DFT results

## InSbSe3 (C2/m)
r²SCAN+rVV10 results
remark: doubtful: it includes the strain energy of another functional's geometry
E_f: -0.46 eV/atom

## WNbAl10 (P312), -3% uniaxial strain along [0001], other dimensions held
vdW-DF results
calculated VBM–CBM gap: 0.00 eV

## tetragonal BaTiO3 (P4mm), +2% biaxial strain in the (001) plane
HSE06 results
calculated VBM–CBM gap: 3.15 eV
measured: unstrained BaTiO3 (P4mm): band gap = 3.1 eV (powder, diffuse reflectance)

## Al3NPAs (P3m1)
PBEsol results
cell volume per atom: 17.5 Å³ per atom